When Pb2(SeO3)(SeO4) in P21/m is calculated with r²SCANh, the formation energy is -1.03 eV/atom.
We ran r²SCAN on TaTiGeC in P63mc, no. 186 (nonmagnetic calculation) and found that its formation energy is -0.73 eV/atom.
When Sc3NiCuSi (scandium nickel copper silicide) in P21/m, no. 11 is calculated with r²SCAN, the formation energy is -0.54 eV/atom.
When MgZr2In4Sn in I4/mmm is calculated with r²SCAN, the formation energy is -0.26 eV/atom.
When Sr2SiSe4 in P21/c, no. 14 is calculated with HSEsol, the formation energy is -1.56 eV/atom.
When the Gd-Ti-Ni-Sn compound GdTi2Ni3Sn3 in P3m1, no. 156 is calculated with r²SCAN, the formation energy is -0.56 eV/atom.
We ran r²SCAN+rVV10 on KYCd2Te4 in P-3m1 and found that its formation energy is -1.06 eV/atom.
When Fe2IrO6 (iron iridium oxide) in Pnn2, no. 34 is calculated with r²SCAN+U, the formation energy is -1.22 eV/atom.
We ran GGA-PBE on SrSi6N8 in Imm2, no. 44 and found that its formation energy is -1.08 eV/atom.
Experiment gives GeF2 (P212121) a formation enthalpy of -157.35 kcal/mol (298 K). We ran r²SCAN on GeF2 in Cmc21, no. 36 and found that its formation energy is -2.13 eV/atom.
When InTi2N MAX phase is calculated with r²SCAN, the formation energy is -1.21 eV/atom.
When IrBe2 in P63/mmc is calculated with GGA-PBE, the formation energy is -0.39 eV/atom.
We ran r²SCAN on CaNa2SiO4 in I-4, no. 82 and found that its formation energy is -2.67 eV/atom.
In the lab, HgTe (cubic, F-43m) shows a formation enthalpy of -32.2 kJ/mol, or -0.167 eV/atom (298 K). When rock-salt HgTe is calculated with r²SCAN+D4, the formation energy is -0.06 eV/atom.
When the Ca-Co-Zn compound Ca2Co3Zn14 in R-3m, no. 166 is calculated with r²SCAN, the formation energy is -0.18 eV/atom.
Measurements on RuSe2 (Pa-3) find a formation enthalpy of -0.56 eV per atom (at 298 K, from decomposition pressures). When RuSe2 in I-42d is calculated with r²SCAN, the formation energy is -0.04 eV/atom.